Calculated properties

Mg8SnGe3 (space group Pm-3m); PET-OMAD-S (machine-learned potential); K_0 47 GPa
chalcopyrite AgInS2 (space group I-42d); PET-OMAD-S (machine-learned potential); average volume per atom 23.9 Å³/atom; vs observed: volume 24.16 Å³/atom (diffraction)
WMo (space group Cmmm); LDA; mean density of states in a window of roughly ±0.2 eV centred on E_F 0.547 states/eV per atom; average Fermi velocity 8.003 10⁵ m/s
hexagonal Laves phase CaMg2; revTPSS; mean density of states in a window of roughly ±0.4 eV centred on E_F 0.664 states/eV per atom